Calculated properties

formula & symmetry & case & theory & remark & result & experiment \\
\hline
Mo$_{2}$CaO$_{4}$ & I4$_{1}$/amd, no. 141 & under uniaxial strain of +1.2% in the [100] direction & PBEsol & - & largest spin moment on one atom 1.121 μB; energy relative to the unstrained cell 1.656 meV/atom; uniaxial stress, positive in tension 3.943 GPa & - \\
ordered Si$_{0.5}$Ge$_{0.125}$Sn$_{0.375}$ & Pmm2, no. 25 & P = 2 GPa & HISS & - & calculated smallest direct gap 0.741 eV & - \\
orthorhombic SiS2 & Ibam & +1.5% uniaxial strain along [100] & optPBE-vdW & without LO-TO splitting & top optical phonon 594 cm-1 & unstrained SiS2 (bulk chain structure of edge-sharing tetrahedra, Ibam): highest zone-centre phonon 630 cm⁻¹ (Raman) \\
AlHf$_{2}$Si$_{2}$ & Immm, no. 71 & -1.6% (010) biaxial strain & PET-MAD-S 1.6 (machine-learned potential) & - & lowest optical phonon at the zone centre (negative if imaginary) 89.79 cm⁻¹ & - \\
body-centered tetragonal zinc monoxide & - & under uniaxial strain of +1.6% in the [001] direction & HSE06 & - & calculated band gap 2.38 eV & unstrained ZnO (P63mc): band gap 3.2 eV (300 K) \\
PdYLiSi & F$\bar{4}$3m, no. 216 & - & MVS & - & calculated band gap 0.46 eV & - \\
Ga$_{3}$AuPt$_{2}$Mg$_{3}$ & P$\bar{6}$2m, no. 189 & - & AM05 & doubtful & density of states within about 0.2 eV of the Fermi level 0.351 states/eV per atom & - \\
AuNaRb$_{3}$ICl$_{2}$ & Pm, no. 6 & - & HSE06 & - & calculated smallest direct gap 3.862 eV & - \\